Calculated properties

We ran PET-OMat-S (machine-learned potential) on C2CdGeRe6 in P4/mmm and found that its lowest zone-centre optic mode frequency (negative when imaginary) is -113.1 cm⁻¹. We ran PBE on KSbO3 in R-3 and found that its density is 4.299 g/cm^3, its mean NN distance is 2.149 Å, its unit-cell parameter a is 5.489 Å, its unit-cell edge length c is 18.55 Å and its mean distance between the potassium site and the 3 closest atoms is 2.613 Å. In the lab, it shows a = 5.361, c = 18.211 Å (diffraction). When 3R-niobium disulfide in R3m is calculated with rev-vdW-DF2, the heat of formation is -1.2 eV atom⁻¹. Experimentally, NbS2 (phase not stated) has a formation enthalpy of -356 kJ/mol, or -1.23 eV/atom (298.15 K). We ran MACE-MPA-0 (machine-learned potential) on Fe2O14P4Sr in P-1 (biaxially strained by +1.5% in the (001) plane) (remark: not the ground state) and found that its energy relative to the unstrained structure is 2.565 meV per atom and its average in-plane normal stress (+ tensile, − compressive) is 2.128 GPa. We ran Tersoff (force field) on 4H-silicon carbide (uniaxial strain ∥ [11-20]: +2%, transverse dimensions constant) and found that its lowest zone-centre optic mode frequency (negative when imaginary) is 212.0 cm⁻¹. We ran PBEsol on Nb5Si3 in P63/mcm and found that its cell volume per atom is 16 Å³/atom. As measured, Nb5Si3 (I4/mcm) has a volume of 16.03 Å³/atom (diffraction). When molybdenum is calculated with PBE+SOC, the cell volume per atom is 16 Å³/atom. When Mo (Im-3m) is measured, the volume is 15.59 Å³/atom (diffraction). When ordered GaSe0.25S0.75 in P3m1 (biaxially strained by +1.5% in the (0001) plane) is calculated with PBE+D3(BJ), the lattice strain Δd/d0 of the (0001) planes is -0.833 %. When ordered Al0.75Ga0.25Bi in P-43m (biaxially strained by -1% in the (001) plane) is calculated with PBE, the calculated bandgap energy is 0.0 eV. We ran PBEsol on ScAl3O6 in Cm and found that its cell volume per atom is 10 Å³/atom. When SSeV in P-6m2 (biaxially strained by -1% in the (0001) plane) is calculated with PBE+D3(BJ), the net magnetization is 0.2 μ_B/atom. When GeSi3C4 in P3m1 (+0.75% biaxial strain in the (0001) plane) is calculated with PET-MAD-S 1.6 (machine-learned potential), the cell volume per atom is 11 Å³/atom. When rhombohedral bismuth in R-3m is calculated with PBE, the density is 9.420 g/cm^3, the mean NN distance is 3.108 Å, the unit-cell parameter a is 4.585 Å, the unit-cell edge length c is 12.14 Å and the shortest Bi nearest-neighbor distance is 3.108 Å. Experiment gives it a density of 9.8 g/cm³ (rhombohedral, 298 K) and a = 4.55, c = 11.86 Å (trigonal). When GeSi2 in Cm (-2% axial strain in the [100] direction) is calculated with GLLB-SC, the calculated bandgap energy is 0.5 eV. When diamond-cubic Ge in Fd-3m is calculated with LDA, the theoretical Vickers hardness (Hv, empirical model) is 7.147 GPa, the polycrystalline longitudinal elastic wave velocity vl is 4.962 km/s, the polycrystalline shear wave velocity is 2.990 km/s and the Debye characteristic temperature from elastic data is 347.2 K. Experiment gives it a Knoop hardness of 800 kgf/mm² (diamond, 298 K), a longitudinal speed of sound of 5400 m/s (low frequency), a transverse speed of sound of 3.1 km/s (293 K) and a Debye temperature of 360 K (diamond type). We ran PBEsol on BCsSe3 in P21/c (-2% axial strain in the [010] direction) (remark: doubtful) and found that its orientationally averaged effective hole mass (harmonic average) is 1.000 m₀. We ran HSE06@PBE on a 2D form of SSeZr (same cell size and shape as SnSSe) (remark: doubtful) and found that its E_vac − E_VBM is 6.5 eV. We ran RPBE on ordered Ge0.75Si0.25 in P-3m1 (+1.6% axial strain in the [0001] direction) and found that its energy relative to the unstrained structure is 2.453 meV per atom and its uniaxial stress (tension positive) is 2.043 GPa. We ran PBEsol on ordered W0.5Mo0.5O3 in P4/mmm (at 15 gigapascals) and found that its relative volume change is -5.550 %. We ran PET-OMat-S (machine-learned potential) on CdPbS2 in R3m and found that its cell volume per atom is 31 Å³/atom. We ran r²SCAN+D3(BJ) on BGaP2 in R3m (biaxially strained by -1.6% in the (0001) plane) and found that its electron effective mass m* is 0.31 m₀. We ran r²SCAN on AsMnPt in P-62m (NM calculation) (remark: doubtful) and found that its DOS near EF (about ±0.4 eV) is 1.534 states/eV per atom. When h-tungsten trioxide in P6/mmm is calculated with PET-OMAD-S (machine-learned potential), the cell volume per atom is 15 Å³/atom. Experimentally, WO3 (P6/mmm) has a volume of 14.99 Å³/atom (diffraction). We ran PBEsol on AlGa2N3 in Imm2 (+1.5% equibiaxial strain in (001), other strain components zero) and found that its energy relative to the unstrained structure is 6.422 meV per atom and its average in-plane normal stress (+ tensile, − compressive) is 6.021 GPa.